Simulation summary

cubic Nb₃Sn, Cd incorporated on the Sn sublattice (CdSn), 1/8 substitution
functional: LDA
remark: doubtful
DOS within ~0.4 eV of EF: 1.129 states/eV per atom

LaOBiS2 [P4/nmm], sheet, 2 layers
functional: PET-OMat-S+D3(BJ) (machine-learned potential)
cleavage energy: 0.65 J m⁻²

Zr5ScVTe2 [Amm2]
functional: PBE
remark: doubtful: it includes the strain energy of another functional's geometry
mixing enthalpy with respect to P6̄2m Zr₆VTe₂ and P6̄2m Sc₆VTe₂: 16.77 meV/atom

rock-salt NaBr
functional: PBE
lattice parameter a: 6.035 angstrom
expt.: a = 5.94 Å (NaCl structure, x-ray diffraction)

MgZnO2 [P4/mmm], neutral Zn vacancy, 32-atom cell
functional: WC
calculated widest band gap in the vicinity of the Fermi level: 2.165 eV
calculated HOMO-LUMO energy gap ΔEHL: 0.000 eV
expt.: Mg0.5Zn0.5O (alloy): band gap 4.5 eV (film)

ordered Cd₀.₇₅Zn₀.₂₅Te₀.₅S₀.₅ [Cmm2]
functional: LDA
volume per atom: 26.4 Å³ per atom

hexagonal GeSb₂Te₄(101̄1) surface [R3̄m], d_slab = 3.7 Å
functional: r2SCAN
work function φ: 5.02 eV

In3Ga3P2As4 [C222]
functional: MACE-MPA-0 (machine-learned potential)
enthalpy of formation: -0.29 eV/atom

Cu₂HfP₂(0001) surface [P3̄m1], d_slab = 12.2 Å
functional: LDA
work function φ: 4.80 eV

thortveitite-type Y₂Si₂O₇(110) surface, d_slab = 5.4 Å
functional: r2SCAN
IP: 6.32 eV

spinel CdAl2O4 [Fd-3m]
functional: PBE
density: 5.025 g/cc
average nearest-neighbor distance: 1.986 angstrom
lattice parameter a: 8.476 angstrom
average bond length from Al to its 6 closest atoms: 1.961 angstrom

ordered Sn₀.₅Ge₀.₅O₂(010) surface [Cmmm], d_slab = 9.8 Å
functional: PBEsol
average nearest-neighbor distance: 1.934 angstrom
film thickness measured between the outermost atomic centers: 9.020 angstrom
minimum atomic pair distance r_min: 1.846 angstrom

InGaSeTe, neutral Te-on-Se antisite in a sheet, 36-atom cell, from the pure elements
functional: PBE
E_form: 0.41 eV

Fe₂CoNi₂(110) surface [I4/mmm], d_slab = 7.0 Å
functional: r2SCAN
DOS within ~0.2 eV of EF: 0.952 states/eV per atom
degree of spin polarisation around EF: -68.00 %
highest spin magnetic moment among all atomic sites: 3.122 μ_B

ordered Hf₀.₅Ti₀.₅Si [Pmn2₁]
functional: r2SCAN
DOS within ~0.4 eV of EF: 0.320 states/eV per atom

Ti2CSi [Pmc21], (010) surface, 4.7 Å film
functional: r2SCAN
DOS within ~0.2 eV of EF: 0.838 states/eV per atom

zinc-blende GaP [F-43m]
functional: PBEsol
volume per atom: 20.1 Å³ per atom
expt.: volume 20.24 Å³/atom (diffraction)

CrFeCoSi [F4̄3m]
functional: PBE
remark: doubtful
volume per atom: 11.2 Å³ per atom

BiSbSeTe2 [R3m], sheet, 3 layers
functional: PET-OMat-S+D3(BJ) (machine-learned potential)
cleavage energy: 0.41 J m⁻²

Al2NP [P3m1], neutral P vacancy, under -2% of biaxial strain in the (0001) plane (on the ordered crystal's own axes), 36-atom cell, from the pure elements
functional: SevenNet-l3i5 (machine-learned potential)
E_form: 1.22 eV

LiMnAs [P4/nmm], neutral interstitial C (Cᵢ), 24-atom simulation cell, with respect to the elemental phases
functional: PBE
remark: doubtful: it includes the strain energy of another functional's geometry
E_form: 2.04 eV

ordered SnS₀.₅Se₀.₅ [P2₁/m], sheet, 2 monolayers
functional: LAK
IP: 4.34 eV

HfSnSiGeO8 [I-4]
functional: r2SCAN
volume per atom: 10.0 Å³ per atom

ordered CuIn₀.₅Al₁.₅(110) surface [Fmm2], d_slab = 8.7 Å
functional: PBE
remark: doubtful
DOS within ~0.2 eV of EF: 0.358 states/eV per atom